Q: What does LAK give for CdPdScZn (F-43m, no. 216)?
A: The density of states within about 0.2 eV of the Fermi level is 0.565 states/eV per atom and the mean Fermi velocity is 5.619 10⁵ m/s.

Task: estimate the rVV10 result for Ni2Si2TaTi (Amm2, no. 38).
Answer: density of states within about 0.2 eV of the Fermi level 0.647 states/eV per atom

Q: What does WC give for TaW3 (Immm)?
A: The density of states within about 0.2 eV of the Fermi level is 0.378 states/eV per atom and the mean Fermi velocity is 7.735 10⁵ m/s.

Task: estimate the r²SCAN result for LaRhP (I41md) (-2.4% uniaxial strain along [110]).
Answer: density of states within about 0.2 eV of the Fermi level 0.500 states/eV per atom, energy relative to the unstrained cell 4.265 meV/atom and uniaxial stress, positive in tension -2.867 GPa

Q: What does r²SCAN give for Au2CuZn3 (P4/mmm, no. 123)?
A: The density of states within about 0.2 eV of the Fermi level is 0.228 states/eV per atom.

Task: estimate the r2SCAN-L result for CuO4Sr2Zn (P4/mmm, no. 123) (+2% (001) biaxial strain).
Answer: density of states within about 0.2 eV of the Fermi level 0.095 states/eV per atom

Q: What does HSE06 give for CoMn2Ni3 (P3m1, no. 156)?
A: The density of states within about 0.2 eV of the Fermi level is 0.422 states/eV per atom, the spin polarisation near the Fermi level is -46.74 % and the largest spin moment on one atom is 4.197 μB.

Q: What does PBEsol give for CuMg2Zr (P4/mmm, no. 123)?
A: The density of states within about 0.2 eV of the Fermi level is 0.694 states/eV per atom, the mean Fermi velocity is 4.872 10⁵ m/s, the shear modulus (Hill average) is 33.56 GPa, the Young's modulus (Hill average) is 87.18 GPa, the elastic constant C11 is 95.59 GPa and the elastic constant C12 is 64.70 GPa.

Q: What does vdW-DF-cx give for ordered PbGe0.5Si3.5 (Imm2, no. 44)?
A: The density of states within about 0.2 eV of the Fermi level is 0.079 states/eV per atom.

Q: What does r²SCAN give for Rh5Sb3 (Cmmm, no. 65)?
A: The density of states within about 0.2 eV of the Fermi level is 0.857 states/eV per atom.

Task: estimate the TM result for C11b Cr2Al (I4/mmm) (+1.6% biaxial strain in the (110) plane).
Answer: density of states within about 0.2 eV of the Fermi level 0.833 states/eV per atom, mean Fermi velocity 2.806 10⁵ m/s, energy relative to the unstrained cell 7.600 meV/atom and mean in-plane stress, positive in tension 6.025 GPa

Q: What does r2SCAN+rVV10 give for RuPdP (P4/nmm) (on the lattice of CoPdP)?
A: The density of states within about 0.2 eV of the Fermi level is 0.657 states/eV per atom.

Experiment gives unstrained Mn2As (P4/nmm) an ordered moment of 3.5 μB (for Mn, neutron powder diffraction).
Q: What does mTASK give for dimanganese arsenide (Mn2As) (P4/nmm, no. 129) ([100] axis strained uniaxially by +1%)?
A: The density of states within about 0.2 eV of the Fermi level is 0.526 states/eV per atom, the spin polarisation near the Fermi level is -45.90 % and the largest spin moment on one atom is 4.312 μB.

Q: What does HSE06 give for iridium (Ir) (I4/mmm, no. 139)?
A: The density of states within about 0.2 eV of the Fermi level is 0.708 states/eV per atom and the mean Fermi velocity is 10.06 10⁵ m/s.

Task: estimate the PBEsol result for AuFeP2Sr2 (P-6m2, no. 187) (remark: not the ground state).
Answer: density of states within about 0.2 eV of the Fermi level 0.812 states/eV per atom, spin polarisation near the Fermi level -77.86 %, shear modulus (Hill average) 35.88 GPa, Young's modulus (Hill average) 91.86 GPa, elastic constant C11 135.6 GPa and elastic constant C12 57.05 GPa

Task: estimate the r²SCAN result for AlLi2 (Cmcm, no. 63).
Answer: density of states within about 0.2 eV of the Fermi level 0.236 states/eV per atom

Q: What does LDA give for dihafnium sulfide (Hf2S) (P6_3/mmc, no. 194) ([11-20] axis strained uniaxially by +2.4%)?
A: The density of states within about 0.2 eV of the Fermi level is 0.421 states/eV per atom, the energy relative to the unstrained cell is 4.531 meV/atom and the uniaxial stress, positive in tension is 3.511 GPa.

Task: estimate the HSE06 result for AsGa2InN2 (P3m1, no. 156) (at 10 gigapascals).
Answer: density of states within about 0.2 eV of the Fermi level 0.065 states/eV per atom

Task: estimate the PBEsol result for Au2BaSi2 (I4/mmm, no. 139).
Answer: density of states within about 0.2 eV of the Fermi level 0.371 states/eV per atom, shear modulus (Hill average) 44.47 GPa, Young's modulus (Hill average) 114.7 GPa, elastic constant C11 142.2 GPa, elastic constant C12 51.38 GPa and elastic constant C13 72.30 GPa

Q: What does LDA give for MoNbTaW (P4mm, no. 99)?
A: The density of states within about 0.2 eV of the Fermi level is 0.563 states/eV per atom and the mean Fermi velocity is 7.612 10⁵ m/s.

Q: What does r2SCAN+SOC give for GaSiSrZn2 (I4mm, no. 107)?
A: The density of states within about 0.2 eV of the Fermi level is 0.226 states/eV per atom.

Q: What does r²SCAN give for CuFeN (P4/nmm, no. 129) (at 8 gigapascals)?
A: The density of states within about 0.2 eV of the Fermi level is 0.489 states/eV per atom, the spin polarisation near the Fermi level is -11.00 % and the largest spin moment on one atom is 3.062 μB.

Task: estimate the HSE06 result for Al3V2 (P4/m, no. 83).
Answer: density of states within about 0.2 eV of the Fermi level 0.428 states/eV per atom

Task: estimate the MVS result for In2Ga2NSb3 (P3m1) (+3.6% shear strain between [11-20] and [0001]).
Answer: density of states within about 0.2 eV of the Fermi level 0.107 states/eV per atom

When unstrained Fe3Sn (D0_19, P63/mmc) is measured, the ordered moment is 2.27 μB (for Fe, 77 K).
Task: estimate the r²SCAN result for D019 Fe3Sn (P63/mmc) (-2.4% biaxial strain in the (0001) plane).
Answer: density of states within about 0.2 eV of the Fermi level 0.523 states/eV per atom, spin polarisation near the Fermi level -30.48 %, largest spin moment on one atom 2.744 μB, energy relative to the unstrained cell 13.48 meV/atom and mean in-plane stress, positive in tension -6.629 GPa

Q: What does LDA (VWN) give for Nb4Si4TaTi (P4/m, no. 83) (-0.5% (001) biaxial strain)?
A: The density of states within about 0.2 eV of the Fermi level is 0.555 states/eV per atom.

Task: estimate the r²SCAN result for C3NZr4 (Pm-3m, no. 221).
Answer: density of states within about 0.2 eV of the Fermi level 0.188 states/eV per atom

Task: estimate the r²SCAN result for AgCuGa (Cc, no. 9).
Answer: density of states within about 0.2 eV of the Fermi level 0.277 states/eV per atom

Task: estimate the LDA result for HfSiTi (I4/mmm, no. 139).
Answer: density of states within about 0.2 eV of the Fermi level 0.884 states/eV per atom

Q: What does r²SCAN give for NiPd (Pm-3m, no. 221)?
A: The density of states within about 0.2 eV of the Fermi level is 0.938 states/eV per atom, the mean Fermi velocity is 4.314 10⁵ m/s, the spin polarisation near the Fermi level is -76.76 % and the largest spin moment on one atom is 0.953 μB.

Q: What does WC give for AuCuGe2La (I-4m2, no. 119)?
A: The density of states within about 0.2 eV of the Fermi level is 0.268 states/eV per atom.

Q: What does PBEsol give for GeTi (P4/mmm, no. 123)?
A: The density of states within about 0.2 eV of the Fermi level is 0.792 states/eV per atom.